According to HSE06, CsRbPtC2 in P3m1 has a V/N of 28.2 A^3/atom.
At the PBEsol level, Al1 Mo5 W3 in Imm2 shows a V/N of 15.3 A^3/atom.
At the PBEsol+DMFT level, C2 Ga1 Nb4 in R3̄m (ε_[112̄0] = -1%, uniaxial) shows a calculated bandgap energy of 0.00 eV.
At the r2SCAN+rVV10 level, Al2 C2 Cr3 Nb1 in P3m1 ((0001) plane strained biaxially by -3%, remaining dimensions unchanged) (remark: doubtful: the average over energy may be far from the value at the Fermi level itself, and can even change the other way) shows an electronic DOS in a window of about ±0.2 eV centered on the Fermi energy of 0.594 states/eV per atom.
At the r2SCAN+D3(BJ) level, C₁₃H₁₆Ru in P1̄ shows a lattice parameter a of 7.598 angstrom, a b-axis lattice constant of 8.209 angstrom, a unit-cell edge length c of 8.438 angstrom, a density of 1.824 g/cc, an average nearest-neighbor distance of 1.132 angstrom and a shortest bond length from Ru to its first coordination sphere of 2.126 angstrom. Experiment gives it a = 7.669, b = 8.274, c = 8.549 Å (single crystal, 100 K, single-crystal X-ray diffraction, on the paper's own axes).
According to LDA, NpPt2Ge2 in I4/mmm (remark: not the ground state) has an electronic DOS in a window of about ±0.2 eV centered on the Fermi energy of 2.315 states/eV per atom, a spin polarisation in the vicinity of the Fermi level of 61.81 % and a maximum site-projected spin moment of 3.518 Bohr magnetons.
At the r2SCAN+rVV10 level, Hf1 Pt2 S8 Sn1 in P2/m (+1% biaxial strain parallel to (001)) shows a V/N of 21.1 A^3/atom.
According to r²SCAN, In2SnGeGa2Se6 in Amm2 (+1.5% biaxial strain in the (001) plane) has a V/N of 24.1 A^3/atom.
According to AM05, Al1 Cu1 Mg2 in P6₃/mmc has an enthalpy of formation of -0.05 eV atom⁻¹.
At the PET-MAD-S 1.6 (machine-learned potential) level, ZnCdSb8 in P-1 shows a modulus of rigidity (Hill average) of 11.65 GPa, a modulus of elasticity (Hill average) of 30.78 GPa, a Hill-averaged Poisson ratio of 0.321, a vL (polycrystal) of 2.693 km s⁻¹, a polycrystalline shear wave velocity of 1.383 km s⁻¹ and an elastic Debye temperature θD of 146.2 K.
According to r²SCAN, Al3 Ni1 Pt1 Rh1 in P4mm (ε_[110] = -2.4%, uniaxial) has a mean transverse strain ε_trans of 0.941 %.
According to LDA, Au3 Co3 Mn2 in Pmmm (in the Mn₂Pd₃Au₃ lattice) has an electronic DOS in a window of about ±0.2 eV centered on the Fermi energy of 1.188 states/eV per atom, a spin polarisation in the vicinity of the Fermi level of -62.66 % and a maximum site-projected spin moment of 3.482 Bohr magnetons.
According to r²SCAN, ordered ZnSe₀.₅Te₀.₅ in P3m1 has an enthalpy of formation of -0.67 eV atom⁻¹.
According to rev-vdW-DF2, ordered In₀.₅Ga₀.₅S₀.₂₅Se₀.₇₅ in Pm (-2.4% biaxial strain parallel to (001)) has a conduction-band effective mass of 0.13 m₀.
According to PBEsol, Pt2 Si1 in I4/mmm (+2.4% biaxial strain parallel to (100)) has an electronic DOS in a window of about ±0.2 eV centered on the Fermi energy of 0.248 states/eV per atom, a Fermi velocity averaged over the Fermi surface of 10.89 10⁵ m/s, a total energy per atom referenced to zero strain of 11.47 meV atom⁻¹ and an average in-plane stress (tensile positive) of 4.555 GPa.
At the r²SCAN level, S1 Sc4 Zr1 in C2/c (P = 0.5 GPa) shows a V/N of 22.9 A^3/atom.
According to OFR2, Cd1 Ga1 Sc1 in P6̄m2 has an enthalpy of formation of -0.40 eV atom⁻¹.
At the PET-OMat-S (machine-learned potential) level, HfCr2In in P4/mmm (remark: not the ground state) shows a V/N of 16.9 A^3/atom.
According to PBEsol, Mg1 O6 S1 Sr2 in Fm3̄m (remark: doubtful) has a hole eff. mass (directional harmonic avg.) of 1.138 m₀.
At the SevenNet-l3i5 (machine-learned potential) level, K2 Li2 O4 Rh1 in C2/m shows an enthalpy of formation of -1.37 eV atom⁻¹.
At the HSE06 level, TaNbVN3 in P3m1 (+1.5% biaxial strain in the (0001) plane) shows an electronic DOS in a window of about ±0.2 eV centered on the Fermi energy of 0.031 states/eV per atom.
At the SG4 level, C4 N1 Nb5 in R3̄m (P = 5 GPa) shows a V/N of 10.7 A^3/atom.
At the PBEsol level, CrTi2ZrN4 in R3m shows a magnetic moment per atom of 0.25 μ_B/atom.
At the PET-MAD-S 1.6 (machine-learned potential) level, Ga1 Hf1 Ti3 Zr3 in P3m1 shows an enthalpy of formation of -0.08 eV atom⁻¹.
According to r2SCAN+D3(BJ), CH4N2Se in P4/nmm (at 1 GPa) has a conduction-band effective mass of 0.76 m₀.
At the r²SCAN level, O6 Pb1 Te1 Ti1 in P6̄c2 shows a hole eff. mass (directional harmonic avg.) of 0.672 m₀, a modulus of rigidity (Hill average) of 39.59 GPa, a modulus of elasticity (Hill average) of 105.7 GPa, a C11 of 217.7 GPa and a C12 of 127.6 GPa.
According to r²SCAN, Fe6 Mg2 Pb3 Sn1 in Imm2 (P = 9 GPa) has an electronic DOS in a window of about ±0.4 eV centered on the Fermi energy of 0.616 states/eV per atom, a spin polarisation in the vicinity of the Fermi level of -49.97 % and a maximum site-projected spin moment of 2.542 Bohr magnetons.
According to HSE06+D3, C₄H₆N₂S₂Ge in Pmmn has a V/N of 13.9 A^3/atom.
According to HSE06, Bi1 Ca2 O6 Ru1 in Fm3̄m has a calculated bandgap energy of 0.85 eV.
At the r²SCAN level, F6 Li2 Sn1 in P3̄1m shows an enthalpy of formation of -3.01 eV atom⁻¹.
At the MACE-MPA-0 (machine-learned potential) level, Co2 Ge3 La2 Pb1 Si2 in Ima2 shows a modulus of rigidity (Hill average) of 41.53 GPa, a modulus of elasticity (Hill average) of 107.9 GPa, a highest Gamma-point phonon wavenumber of the calculated cell of 325.1 cm-1, a total-energy difference E − E(ordered C2) of -11.62 meV atom⁻¹, a Hill-averaged Poisson ratio of 0.299 and a vL (polycrystal) of 4.410 km s⁻¹.
According to r²SCAN, O6 Pb1 Sn2 Sr1 in I4̄2m (-1.5% biaxial strain parallel to (100)) has a calculated bandgap energy of 2.36 eV.